Computed values

Q: What does GGA-PBEsol give for Sn₂Co₃PtSi₂ [Pm, no. 6]?
A: The formation energy is -0.29 eV/atom.

Q: What does GGA-PBEsol give for Ni₈CoFe₂Mn [P4/mmm, no. 123]?
A: The net spin moment is 1.28 μB/atom.

Task: estimate the GGA-PBEsol result for HfN [P63/mmc] (started as NiAs type).
Answer: D(E) averaged from about 0.2 eV below to about 0.2 eV above EF 0.359 states/eV per atom and relative energy E_rel (reference: P63/mmc structure) 343.1 meV/atom

Task: estimate the GFN1-xTB (tight binding) result for willemite-II Si₃N₄ (-1.5% (001) biaxial strain).
Answer: volume 10.3 A^3/atom
As measured, unstrained Si3N4 (P63/m) has a volume of 10.39 Å³/atom (150 K, diffraction).